We ran HSE06 on r2SCAN+rVV10 geometries on 25 cat.% Zr-doped tetragonal HfO$_2$ (P42/nmc), dopants filling adjacent cation planes in turn normal to the polar-phase b axis (fully relaxed Hf$_{24}$Zr$_8$O$_{64}$ supercell) and found that its calculated band gap (counting any defect levels) is 6.12 eV.
We ran DD-PBE0 on HSE06 geometries on nitrogen on the silicon site in β-Si$_3$N$_4$ (space group No. 176) (charge -2, spin 1/2, about C1 symmetry, nucleus: Si with 4 N at 1.71 to 1.74 Å, 2.52 Å from the atom with the most spin) and found that its net spin on the atom (in its Voronoi cell) is 0.018 electrons.
When an O atom (neighbours Zn at 1.93 Å (which has 4 O), Zn at 1.95 Å (5 O), In at 2.08 Å (5 O); 2.64 Å from the defect) at interstitial H (charge -1; as H on metal; nearest metals In at 1.8 Å, In at 1.9 Å, Zn at 3.1 Å, In at 3.3 Å and Ga at 3.3 Å) in amorphous In-Ga-Zn oxide (In:Ga:Zn = 4:1:1) is calculated with r2SCAN ΔSCF (remark: not checked against measurements; a learned potential made the glass; usually not the lowest form at this charge; without the cell's charged background, about 0.2 eV higher per unit of positive charge), the core-level O 1s binding-energy shift (relative to its element's mean in the defect-free film) is -1.00 eV.
We ran ωB97M-V//ωB97X-D3(BJ) on loss of O⁻ from gaseous ReOCl⁻ to give ReCl (remark: not checked against measurements; a ground state's spin is unsure) and found that its dissociation energy at 0 K is 7.06 eV.
When a Ga atom (bonded to 4 O; to 5 O without the defect; 2.91 Å from the defect) at interstitial H (charge -1; as H on metal; nearest metals Ga at 1.5 Å, Ga at 2.9 Å, Ga at 2.9 Å, Ga at 3.0 Å and Ga at 3.0 Å) in Ga$_2$O$_3$ in the amorphous phase is calculated with LAK on r2SCAN geometries (remark: such values missed their lab check; a learned potential made the glass; usually not the lowest form at this charge; includes a lasting rearrangement of the glass), the quadrupole coupling C_Q of ⁷¹Ga is -23.7 MHz.
We ran transition-state theory on rev-vdW-DF2//r2SCAN+rVV10 on the reaction GaH(g) + H* → GaH2* (insertion in a surface bond) at a surface N atom on hydrogen-terminated GaN(000-1) surface (0.75 ML H coverage, 1.05 nm² surface cell) (remark: not checked against measurements) and found that its log10 of the rate of crossing the barrier in s⁻¹ (from the gas at 1 Torr, per free site, 700 °C) is 3.8, its log10 of the rate of crossing the barrier in s⁻¹ (from the gas at 1 Torr, per free site, 900 °C) is 3.8, its log10 of the rate of crossing the barrier in s⁻¹ (from the gas at 1 Torr, per free site, 1100 °C) is 3.8, its log10 of the rate constant of crossing the barrier in s⁻¹ (from the adsorbed state, 700 °C) is 7.3, its log10 of the rate constant of crossing the barrier in s⁻¹ (from the adsorbed state, 900 °C) is 8.3 and its log10 of the rate constant of crossing the barrier in s⁻¹ (from the adsorbed state, 1100 °C) is 9.0.
When B at the Σ3 (111)[1-10] symmetric tilt grain boundary in fcc Cu (one solute atom per 0.66 nm²) is calculated with RPBE (remark: only its sign in r2SCAN was checked against measurements), the Rice-Wang change in the work of separation per solute atom (negative if embrittling) (solute at its most stable site on either fracture surface) is -0.23 eV.
When a carbon vacancy in 4H-SiC (polytype 4H, quasicubic (k) C lattice site, defect charge -1, total spin 1/2, point group ≈ Cs) is calculated with HSE06, the net spin on all the C atoms is 0.29 electrons and the net spin on all the Si atoms is 0.71 electrons.
We ran PBE0-D3(BJ)/SMD//B3LYP-D4 on the aqueous cleavage of the Si-H bond of Si-H at a corner of a ten-atom cage cut from silicon and capped with H, as on a (111) face (a cluster model of silicon) by OH⁻ (with 3 extra explicit water molecules and 1 M etchant, via an associative route) (remark: this method missed its lab check) and found that its Gibbs energy barrier at 25 °C (largest rise from the reactants or any minimum reached first) is 93.0 kJ/mol and its log10 of the Eyring rate per bond in s⁻¹ (25 °C, 1 mol/L of etchant) is -3.5.
When aqueous [In(SO4)(OH)(H2O)4] (octahedral, singlet, ligand bound by 1 sulfuryl O; ligand, in any protonation state: sulfate) is calculated with B3LYP-D4/C-PCM with no outer waters, the bond length from In to the ligand's sulfuryl O is 2.157 Å, the bond length from In to hydroxide is 2.048 Å, the shortest bond length from In to water is 2.254 Å and the longest bond length from In to water is 2.270 Å.
When an O atom (bonded to C) of intact adsorbed Mo(CO)6 on (-111)-oriented monoclinic HfO$_2$ after surface hydroxylation (2.3 × 10¹⁴ terminal and 2.3 × 10¹⁴ bridging OH groups/cm²) (adsorbed at a surface density of 0.76 × 10¹⁴ per cm²) is calculated with r2SCAN ΔSCF on r2SCAN+rVV10 geometries (remark: not checked against measurements; a bond of the surface opens), the core-level O 1s binding-energy shift (relative to O bonded to C in gaseous hexacarbonylmolybdenum) is -1.79 eV, the initial-state part of the O 1s shift (relative to O bonded to C in gaseous hexacarbonylmolybdenum) is -0.72 eV and the final-state (screening) part of the O 1s shift (relative to O bonded to C in gaseous hexacarbonylmolybdenum) is -1.07 eV.
When tetragonal (P42/nmc) HfO2 with Mg on 6.25% of the cation sites and compensating vacancies on 3.12% of the O sites (clamped to the polar phase's (111) plane at 0% biaxial strain, in its own lowest orientation, one quasi-random Hf30Mg2O62 cell) is calculated with r2SCAN+rVV10 (remark: the tetragonal cell is distorted, and is tetragonal only on average), the mean Bader charge of Mg is 1.77 e, the mean Bader charge of Hf is 2.73 e and the mean Bader charge of O is -1.38 e.
When the gas-phase reaction VCp2 + NH3 → VCp(NH2) + CpH is calculated with PBE0-D3(BJ), the magnitude of the transition state's imaginary frequency is 605 cm-1, the N-H distance in the transition state (breaking bond) is 1.631 Å, the V-C distance in the transition state (breaking bond) is 3.001 Å, the C-H distance in the transition state (forming bond) is 1.204 Å and the V-N distance in the transition state (forming bond) is 2.048 Å.
When a superlattice of alternating (110) layers of rock-salt SrO and BaO (3 and 1 cation planes in turn, stress-free, space group Pmmm, pseudocubic axes a ≤ b, single domain at 0 K and fixed strain) is calculated with r2SCAN+rVV10 with PBEsol's Born charges and ε∞ (remark: not checked against measurements), the permittivity between fields of ±1 MV/cm (normal to the layers) is 23.7, the polarization induced by 1 MV/cm (normal to the layers) is 2.01 μC/cm² and the energy density stored at 1 MV/cm (normal to the layers) is 1.00 J/cm³.
In the lab, CoW2B2 (Immm) shows a = 3.177 Å (quoted experimental cell, on the paper's own axes). When CoW$_2$B$_2$ (space group No. 71) is calculated with RPBE, the lattice constant a is 3.1991 Å, the lattice constant b is 4.5897 Å and the lattice constant c is 7.1399 Å.
When the gas-phase dissociative electron attachment e⁻ + SiMe2(iPr) → SiMe2 + iPr⁻ is calculated with r2SCAN-D4//ωB97X-D3(BJ) (remark: not checked against measurements), the thermochemical threshold energy at 0 K is 2.83 eV.
When an O atom (neighbours Ga at 1.77 Å (which has 4 O), Ga at 1.86 Å (4 O), In at 2.10 Å (5 O); 3.3 Å from the defect) at an O vacancy (charge +2; the missing O was bonded to 1 In and 2 Ga; nearest metals Ga at 2.1 Å, In at 2.2 Å, Ga at 2.4 Å, Zn at 3.0 Å and Ga at 3.0 Å) in a-InGaZnO$_4$ obtained at a quenching rate of 270 K ps⁻¹ (spectrum broadened by 1 eV, photon energies calibrated using the experimental ZnO peak) is calculated with r2SCAN with a full core hole (remark: such values missed their lab check; a learned potential made the glass; includes a lasting rearrangement of the glass), the onset of the O K-edge absorption (where the cross-section reaches 0.25 Mb) is 532.72 eV, the centroid of the O K-edge absorption (over 528 to 548 eV) is 538.87 eV, the peak energy of the O K-edge absorption (1st of 2 peaks) is 535.0 eV and the peak energy of the O K-edge absorption (2nd of 2 peaks) is 537.6 eV.
When a surface Rh atom (bonded to 9 Rh, and to Cl of the adsorbate; level with the adsorbate-free surface's top heavy atom; one of 3 alike) beside reacted ClF3 (split into Cl (on Rh) and 3 × F (on Rh)) on bare Rh(111) (coverage 1.01 per nm²) is calculated with RPBE ΔSCF on r2SCAN+rVV10 geometries (remark: its lab check passed, but had no case like this; other products may be lower), the core-level Rh 3d5/2 binding energy (from the Fermi level, calibrated to one measured line) is 306.85 eV and the core-level Rh 3d5/2 binding-energy shift (relative to the substrate's own line) is -0.37 eV.
When the gas-phase dissociative ionization e⁻ + MoCp(allyl)(CO) → MoCp(allyl) + CO⁺ + 2 e⁻ is calculated with r2SCAN-D4//ωB97X-D3(BJ) (remark: not checked against measurements; a ground state's spin is unsure), the thermochemical threshold energy at 0 K is 16.03 eV.
When the reaction MoBr4* + SiCl3* → MoBr3* + SiBrCl3* on Mo/Si-terminated tetragonal MoSi2(110) is calculated with r2SCAN+rVV10//rev-vdW-DF2 (remark: the same calculation in rev-vdW-DF2 missed its lab check; close to its periodic image, so may depend on the cell's size; a much lower path may exist), the activation barrier from the separately adsorbed reactants is 1.41 eV.
We ran r2SCAN+rVV10 on ScCp3 adsorbed on α-cristobalite SiO2(101) with 4.9 single silanols per nm² (0.61 intact molecules per nm²) (remark: partly dissociated, with a bond stretched by over 18%) and found that its shortest bond from adsorbate Sc to surface O is 2.33 Å, its largest change in Sc-C bond length on adsorption is 1.399 Å and its largest change in C-C bond length on adsorption is 0.023 Å.
We ran transition-state theory on ωB97M-V//r2SCAN+rVV10 on the reaction aniline → NHPh* + H* (by N-H scission) on a-Ta$_2$O$_5$ slab with 4.7 surface OH per nm² (in-plane cell area 1.27 nm², pressure of the gas 10 Pa) (remark: r2SCAN+rVV10 missed its lab check on sticking probabilities; one patch of a glass that a learned potential made; the product can fall back, so it assumes a further step that takes 1 s; the slab has a lower form; with estimated vibrations) and found that its log10 of the net rate per site in s⁻¹, ignoring competing reactions (150 °C) is -11.3, its log10 of the net rate per site in s⁻¹, ignoring competing reactions (250 °C) is -9.4, its log10 of the net rate per site in s⁻¹, ignoring competing reactions (350 °C) is -9.8 and its log10 of the net rate per site in s⁻¹, ignoring competing reactions (450 °C) is -10.4.
When an O atom (neighbours Ga at 1.85 Å (which has 4 O), In at 2.06 Å (4 O), In at 2.14 Å (5 O); 2.52 Å from the defect) at an O vacancy (charge 0; the missing O was bonded to 4 In; nearest metals In at 1.8 Å, In at 2.2 Å, In at 2.3 Å, In at 2.5 Å and In at 3.7 Å) in non-crystalline In–Ga–Zn oxide with [In]:[Ga]:[Zn] = 5:1:3 is calculated with r2SCAN with a full core hole (remark: such values missed their lab check; a learned potential made the glass), the shift of the onset of the O K-edge absorption (relative to the same atom without the defect) is -0.31 eV and the shift of the centroid of the O K-edge absorption (relative to the same atom without the defect) is -0.28 eV.
We ran B2GP-PLYP-D3(BJ)//ωB97X-D3(BJ) on the gas-phase dissociative ionization e⁻ + Hf(MeCp)2Me(OMe) → Hf(MeCp)2(OMe) + CH3⁺ + 2 e⁻ (remark: not checked against measurements) and found that its thermochemical threshold energy at 0 K is 12.58 eV.